Calculated properties

formula & space group & case & observed & method & remark & result \\
\hline
Al4GaP3Se3 & Pmm2, No. 25 & - & - & r2SCAN meta-GGA & - & m_h* (harmonic average over directions) 0.834 m_0; highest zone-center phonon frequency of the computed cell 458.2 cm^-1; energy relative to the composition-weighted average of Ga5P3Se3 and Al5P3Se3 in their Pmm2 forms -9.847 meV/atom \\
OPb & P6_3mc, No. 186 & - & - & vdW-DF2 & - & lowest q = 0 optical phonon frequency ν_opt (minus sign if imaginary) 13.71 cm^-1 \\
MgO & P4_2/mnm, No. 136 & - & MgO (Fm-3m): volume 9.33 Å³/atom (diffraction) & TM & - & atomic volume 12 Å3/atom \\
BaCd3Se4 & P6_3/mmc, No. 194 & - & - & HSE06 hybrid DFT & - & calculated E_g (direct) 1.393 eV \\
MnCo2Ge & Fm-3m & - & ordered moment 3.61 μB (for Mn, spin moment, neutron scattering) & r2SCAN meta-GGA & - & electronic DOS in a window of about ±0.2 eV centered on the Fermi energy 0.322 states/eV per atom; average Fermi velocity 5.358 10⁵ m/s; spin polarization near E_F 78.14 %; maximum site-projected spin moment 3.246 Bohr magnetons \\
BaLiCuSi & R3m & - & - & r2SCAN+SOC & - & atomic volume 22 Å3/atom \\
Au2SrZn & R-3m, No. 166 & - & - & r2SCAN meta-GGA & doubtful: two programs disagree under PBEsol & unit cell dimension c 15.84 Å \\
Ga2Sb & P6_3/mmc, No. 194 & - & - & TM & - & electronic DOS in a window of about ±0.4 eV centered on the Fermi energy 0.332 states/eV per atom \\
AuBa2O3 & Immm, No. 71 & - & - & HSE06 hybrid DFT & - & electronic DOS in a window of about ±0.2 eV centered on the Fermi energy 0.059 states/eV per atom; G_VRH 37.45 GPa; Young's modulus (Voigt–Reuss–Hill average) 97.74 GPa; VRH Poisson's ratio 0.305; longitudinal acoustic velocity (polycrystalline average) 4.130 km s⁻¹; S-wave velocity of the polycrystalline material 2.188 km s⁻¹ \\
Bi2PbS4 & R-3m, No. 166 & with the lattice vectors of CaBi2S4 & - & r2SCAN+rVV10 & - & lowest q = 0 optical phonon frequency ν_opt (minus sign if imaginary) 33.68 cm^-1 \\
IrPtRh2 & P2/m, No. 10 & - & - & BLYP & doubtful: it includes the strain energy of another functional's geometry & energy relative to the composition-weighted average of IrRh and PtRh in their R-3m forms 27.19 meV/atom \\
MoO4Sr & C2/c, No. 15 & with the lattice vectors of HgMoO4 & unstrained MoO4Sr (scheelite, I41/a): refractive index 1.94 (single crystal) & r2SCAN meta-GGA & - & relative permittivity ε_r (electronic contribution, averaged over directions) 3.745; long-wavelength index of refraction (isotropic average) 1.935 \\
HfSe2Te2Ti & P3m1, No. 156 & - & - & optB88-vdW & - & atomic volume 27 Å3/atom \\
B2IrLaRu & I-4m2, No. 119 & - & - & DFT (PBEsol) & - & atomic volume 15 Å3/atom \\
BGa3In2P6 & Pmm2, No. 25 & - & - & r2SCAN meta-GGA & - & lowest q = 0 optical phonon frequency ν_opt (minus sign if imaginary) 52.25 cm^-1; mean phonon thermal conductivity κ_ph at a temperature of 300 K 15.06 W/mK; direction-averaged lattice contribution to the thermal conductivity at 300 K with every element isotopically pure 15.36 W/mK \\
In4Al2AsSb5 & P3m1 & -2% biaxial strain in the (0001) plane & - & r2SCAN+D3(BJ) & - & atomic volume 31 Å3/atom \\
LaCo2Ga2 & I4/mmm & - & - & r2SCAN+rVV10 & - & electronic DOS in a window of about ±0.2 eV centered on the Fermi energy 0.470 states/eV per atom \\
Al2GaN3 & Imm2, No. 44 & - & - & r2SCAN meta-GGA & - & longest Ga bond length in the first coordination shell 1.961 Å \\
MgZnO2 & P-3m1 & at 20 GPa & - & DFT (PBEsol) & - & lowest q = 0 optical phonon frequency ν_opt (minus sign if imaginary) 98.89 cm^-1; mean phonon thermal conductivity κ_ph at a temperature of 300 K 13.70 W/mK; κ_L perpendicular to c at 300 K 15.42 W/mK; κ_L,c(300 K) 10.28 W/mK; direction-averaged lattice contribution to the thermal conductivity at 300 K with every element isotopically pure 14.26 W/mK \\
AlGeMg6 & P4/mmm, No. 123 & - & - & LAK & - & electronic DOS in a window of about ±0.2 eV centered on the Fermi energy 0.393 states/eV per atom \\
CuPdSr2 & R3m, No. 160 & - & - & MS0 & - & atomic volume 32 Å3/atom \\
CoMn2Sn & F-43m, No. 216 & +2% biaxial (111) strain at constant perpendicular cell length & - & MACE-MPA-0 (machine-learned potential) & - & energy relative to the unstrained structure 10.02 meV/atom; direction-averaged in-plane stress σ_ip (positive for tension) 5.527 GPa \\
CaP2Ru2 & I4/mmm, No. 139 & - & - & r2SCAN meta-GGA & - & E_form -1.0 eV per atom \\
Ga2H2STe & P1, No. 1 & - & - & rVV10 & - & conduction-band effective mass 0.28 m_0 \\
MoTa2W2 & C2/m, No. 12 & - & - & PET-MAD-S 1.6 (machine-learned potential) & - & E_form -0.1 eV per atom \\
Ir & Cmcm, No. 63 & - & - & HSEsol+SOC & - & electronic DOS in a window of about ±0.4 eV centered on the Fermi energy 0.916 states/eV per atom \\
BrLa3O4 & P4/mmm, No. 123 & - & - & r2SCAN meta-GGA & - & lowest q = 0 optical phonon frequency ν_opt (minus sign if imaginary) 30.28 cm^-1; relative permittivity ε_r (electronic contribution, averaged over directions) 4.076; long-wavelength index of refraction (isotropic average) 2.019; birefringence Δn (n_e − n_o) -0.156 \\
AlBiO3 & C2/m & +2% biaxial strain in the (001) plane, other dimensions held & - & DFT (PBEsol) & - & energy relative to the unstrained structure 7.837 meV/atom; direction-averaged in-plane stress σ_ip (positive for tension) 4.912 GPa \\
epsilon-NTa & P-62m, No. 189 & - & - & TM & - & electronic DOS in a window of about ±0.2 eV centered on the Fermi energy 0.093 states/eV per atom \\
Al4NAs3 & Amm2 & +0.5% biaxial strain in the (001) plane & - & SevenNet-l3i5 (machine-learned potential) & - & atomic volume 20 Å3/atom \\
Cd2Li2Rb2SSe3 & C2, No. 5 & - & - & r2SCAN meta-GGA & - & conduction-band effective mass 0.23 m_0 \\
As5Ga6N & P31m, No. 157 & - & - & PET-OMAD-S (machine-learned potential) & - & bulk modulus K 75 GPa \\